compound & symmetry & case & method & remark & bulk elastic modulus [GPa] & experimental value \\
\hline
rhombohedral GaInO$_3$ & R32 & - & MACE-MPA-0 (machine-learned potential) & - & 173 & - \\
rhombohedral Sc$_3$Y$_2$N$_5$ & R-3m & - & PET-OMat-S+D3(BJ) (machine-learned potential) & - & 182 & - \\
cubic BaSi$_2$ & - & - & PET-OMat-S (machine-learned potential) & - & 51 & BaSi2 (Pnma): bulk modulus = 27.9 GPa \\
rhombohedral CdI$_2$ & R-3m & - & PBE+D3(BJ) & - & 18 & CdI2 (phase not stated): bulk modulus = 17.4 GPa \\
tetragonal Ga$_2$Te$_5$ & I4/m & - & PET-OMat-S+D3(BJ) (machine-learned potential) & - & 24 & - \\
tetragonal ordered Sc$_{0.75}$Ga$_{0.25}$N & P4/mmm & - & PBEsol & - & 211 & - \\
hexagonal ordered InGa$_{0.5}$Al$_{0.5}$O$_3$ & P-6m2 & - & r2SCAN & - & 203 & - \\
Ru2P & Fm-3m & - & PBEsol & - & 268 & - \\
cubic CrMnGe$_2$ & Fm-3m & - & MACE-MPA-0 (machine-learned potential) & - & 54 & - \\
β-SrBr2 & Fm-3m & - & PW91 & - & 30 & - \\
WSiC2 & Pm & - & SevenNet-l3i5 (machine-learned potential) & - & 257 & - \\
monoclinic W$_3$Nb$_3$C$_5$ & Cm & - & PET-OMat-S (machine-learned potential) & - & 211 & - \\
brookite TiO$_2$ & - & - & PBEsol & - & 212 & TiO2 (tetragonal): bulk modulus = 210.2 GPa (single crystal, 293 K, Reuss value from single-crystal elastic constants) \\
monoclinic ordered Cd$_{0.25}$Zn$_{0.75}$S$_{0.25}$Te$_{0.75}$ & Pm & - & Stillinger-Weber (force field) & - & 60 & - \\
Ta2Si & Fm-3m & - & PBE & - & 172 & - \\
trigonal SnSi$_5$C$_3$Ge$_3$ & P3m1 & - & SevenNet-0 (machine-learned potential) & doubtful: it relaxed to a cell whose proportions differ from the given one's by over 8% & 104 & - \\
Mg2SSe & P3m1 & - & PBEsol & - & 53 & - \\
SnSi3 & Cmcm & on the lattice of GeSi3 & PBEsol & - & 123 & - \\
CdZnSe2 & P3m1 & - & PET-OMat-S (machine-learned potential) & - & 48 & - \\
monoclinic Mo$_3$NbN$_4$ & P2/m & - & PET-OMat-S (machine-learned potential) & - & 332 & - \\
rock-salt SnSe & - & - & PBEsol & - & 55 & SnSe (alpha-SnSe, GeS type, orthorhombic Pnma): bulk modulus = 31.1 GPa (synchrotron powder XRD in DAC) \\
rhombohedral Ti$_2$Ta$_3$C$_3$Si$_2$ & R3m & - & PET-OMAD-S (machine-learned potential) & - & 193 & - \\
monoclinic PdZrNb$_2$Si$_4$ & Pm & - & PET-OMat-S (machine-learned potential) & - & 133 & - \\
tetragonal VGaMg$_2$P$_4$ & I-4 & - & PBEsol & - & 68 & - \\
tetragonal Pd$_2$Fe$_3$ & P4/mmm & - & SevenNet-l3i5 (machine-learned potential) & - & 197 & - \\
tetragonal Co$_2$FeMn & I-4m2 & - & PET-OMat-S (machine-learned potential) & not the ground state & 127 & - \\
B2 AlRu & - & - & PBEsol & - & 218 & bulk modulus = 208 GPa \\
rhombohedral Al$_7$P$_4$As$_3$ & R3m & - & PET-OMat-S (machine-learned potential) & - & 75 & - \\
trigonal Zn$_3$CdMg$_2$Te$_6$ & P3m1 & - & MACE-MPA-0 (machine-learned potential) & - & 40 & - \\
hcp Zn & P6$_3$/mmc & - & PBEsol & - & 79 & bulk modulus = 59.83 GPa (hcp) \\
wurtzite CdO & - & - & PBE & - & 92 & CdO (monteponite, Fm-3m): bulk modulus = 148 GPa (isothermal) \\
tetragonal BiCa$_4$As & I4mm & - & MACE-MPA-0 (machine-learned potential) & - & 32 & - \\